Computed values

FePdP [P4/nmm]
functional: DFT (r2SCAN)
formation energy: -0.38 eV atom⁻¹

Li3Ti4Ni4In3Sn [R3m]
functional: r2SCAN+rVV10
bulk modulus: 122 GPa

Na3C6S [Pmmn]
functional: a learned potential, harmonic, on a structure that the potential relaxed and DFT didn't
MLIP-predicted lowest ω_opt(Γ) (< 0 if imaginary): 15 cm-1
maximum phonon frequency at Γ from a machine-learned interatomic potential (no NAC): 1489 cm-1
lowest phonon frequency at cell-doubling wavevectors from a machine-learning potential (negative if imaginary): -48 cm-1
most negative phonon frequency (MLIP, 0 if no imaginary modes): -48 cm-1
phonon ω_max (MLIP): 1495 cm-1

K2ZnV2O7 [P42/mnm], (001) surface
functional: r2SCAN+U
ionization potential: 4.44 eV

CdGa4P4S [R3m]
functional: DFT (r2SCAN)
formation energy: -0.56 eV atom⁻¹

ScTc2 [I4/mmm]
functional: isotropic Eliashberg theory in r2SCAN
superconducting critical temperature Tc from the isotropic Eliashberg equations: 0.0 K
experiment: ScTc2 (P63/mmc): superconducting temperature 10.9 K

brannerite-type MgV2O6 [C2/m]
functional: HSE06, on the structure from r2SCAN, of the electrons alone, at long wavelengths
Δn (HSE06): 0.303
HSE06 refractive index: 2.077

Sr5Bi3O12 [P-1]
functional: DFT (r2SCAN)
shear modulus: 54 GPa
modulus of elasticity in tension: 140 GPa

As2Te3 [P21/c], temperature: 300
functional: r2SCAN+rVV10
maximum directional lattice thermal conductivity at 300 K from the Boltzmann transport equation with r2SCAN: 1.74 W m⁻¹ K⁻¹
r2SCAN-BTE orientationally averaged lattice thermal conductivity at 300 K in the isotopically pure limit: 1.15 W m⁻¹ K⁻¹
4ph scattering rate Γ_4ph normalised by the total rate for heat-carrying modes at 300 K (BTE with r2SCAN force constants): 9.8 %
mean free path above which phonons carry half of the heat at 300 K (Boltzmann transport, r²SCAN): 17.7 nm
r2SCAN-BTE κl ∥ a at 300 K: 1.72 W m⁻¹ K⁻¹
r2SCAN lattice thermal conductivity κL in the b direction at 300 K from the phonon Boltzmann equation: 0.51 W m⁻¹ K⁻¹
experiment: As2Te3 (C2/m): thermal conductivity 0.025 W/(cm K), or 2.5 W/(m K) (300 K, lattice part)

BaGa2O4 [P63]
functional: DFT (r2SCAN)
volume per atom: 15.7 A^3/atom

Cs6CdTl6Pb6 (11-20) surface [R-3]
functional: DFT (r2SCAN)
surface energy γ: 0.15 J m⁻²

Na4ZnO3 [Cc]
functional: DFT (r2SCAN)
hydrostatic piezoelectric charge coefficient: 5.3 pC/N
largest shear piezoelectric strain constant: 24.9 pC/N
largest squared coupling factor of the thickness-shear mode: 8.2 %

Sc3Se4 [R-3m]
functional: DFT (r2SCAN)
bulk modulus: 32 GPa

Rb2MgHgCdTe4 [I222]
functional: r2SCAN+rVV10
volume per atom: 35.8 A^3/atom

SnGe4Te5 [R3m], temperature: 600, bands: hse06, carriers: holes, doping: 19
functional: AMSET without the carriers' screening of phonons (r2SCAN's bands fitted to HSE06's, with spin-orbit coupling)
Fröhlich scattering fraction for holes in the impurity-free crystal at 600 K: 68 %
polar optical phonon scattering rate of holes in the pure crystal at 600 K: 55.5 per ps
Seebeck coefficient calculated with AMSET at 600 K and a hole concentration of 10¹⁹ cm⁻³: 322 μV K⁻¹

Pt5Si3 [Pbam]
functional: r2SCAN, from the Fermi surface
mean plasma frequency: 3.68 eV

CsBaP [F-43m]
functional: DFT (r2SCAN)
bulk modulus: 22 GPa

K2Li2Ba4Ag4Po3Te9 [Pmm2]
functional: r2SCAN+rVV10
volume per atom: 31.3 A^3/atom

LuMoO4 [C2/c], temperature: 300
functional: r2SCAN+U
4-phonon to total scattering rate ratio τ_4ph⁻¹/τ_tot⁻¹ for heat-carrying modes (phonon BTE, r2SCAN+U, 300 K): 4.1 %
Λ50 (r2SCAN+U phonon BTE, 300 K): 34.5 nm

ScCd2 (0001) surface [P6222]
functional: DFT (r2SCAN)
work function: 3.94 eV

Cs4Cd2GeSiTe8 [P-42m]
functional: r2SCAN+rVV10
r2SCAN-BTE κl ∥ a at 300 K: 0.62 W m⁻¹ K⁻¹
r2SCAN lattice thermal conductivity κL in the b direction at 300 K from the phonon Boltzmann equation: 0.62 W m⁻¹ K⁻¹
r2SCAN BTE lattice thermal conductivity along c at 300 K: 1.28 W m⁻¹ K⁻¹
mean free path above which phonons carry half of the heat at 300 K (Boltzmann transport, r²SCAN): 13.0 nm
r2SCAN-BTE orientationally averaged lattice thermal conductivity at 300 K in the isotopically pure limit: 0.85 W m⁻¹ K⁻¹
4ph scattering rate Γ_4ph normalised by the total rate for heat-carrying modes at 300 K (BTE with r2SCAN force constants): 10.3 %

Sc3B4S (10-13) surface [P-6m2]
functional: DFT (r2SCAN)
surface energy γ: 1.79 J m⁻²

YbTe [Fm-3m]
functional: HSE06 with spin-orbit coupling where it matters, at 300 K
hole density-of-states effective mass (HSE06): 1.70 mₑ

CdTe2 [Pbca], temperature: 600, bands: hse06, carriers: electrons, doping: 19
functional: phonons at Γ and the response to a field (r2SCAN+rVV10)
zero-frequency dielectric constant ε(0) given to AMSET: 20.4
effective phonon energy for polar optical scattering: 14 meV

AlAsO4 [Cmmm], temperature: 300
functional: Boltzmann equation in r2SCAN
average lattice thermal conductivity at 300 K (r2SCAN): 49.0 W m⁻¹ K⁻¹
lowest directional κL at 300 K (r2SCAN, phonon BTE): 25.69 W m⁻¹ K⁻¹
ratio of maximum to minimum directional lattice thermal conductivity at 300 K from the Boltzmann transport equation with the r2SCAN functional: 2.70
average relative linewidth ⟨Γ/ω⟩ at 300 K from the r2SCAN phonon Boltzmann equation: 0.78 %
fractional contribution of intermode tunnelling to κph at T = 300 K from the phonon Boltzmann equation in r2SCAN: 0.69 %

Na2SeO4 [Cmcm]
functional: DFT (r2SCAN)
average electron effective mass: 0.55 mₑ

LiVO3 [R3c]
functional: DFT (PBEsol)
ρ: 3.75 g/cm^3
formation energy ΔEcp relative to the most competing phases: 19 meV per atom
experiment: LiVO3 (monoclinic, C2/c): density 3.0005 g/cm³

ReIrBe2 [Fm-3m]
functional: time-dependent r2SCAN
energy loss at the strongest EEL peak by time-dependent density functional theory: 25.4 eV

VMnRuRh [F-43m]
functional: DFT (r2SCAN)
maximum local magnetic moment: 3.82 μB
magnetic polarization J: 1.05 T
Fermi-level spin polarization magnitude: 2 %
energy change from FM to the most stable non-FM ordering: 45 meV per magnetic atom

Sn2SbO6 [P42/mnm]
functional: r2SCAN, from the optical spectrum
Drude plasma energy ħω_p: 2.66 eV

CaPrMgFeO6 [P21]
functional: DFT (r2SCAN)
formation energy: -2.69 eV atom⁻¹

TaFeB [P-62m]
functional: DFT (r2SCAN)
calculated bandgap energy: 0.00 eV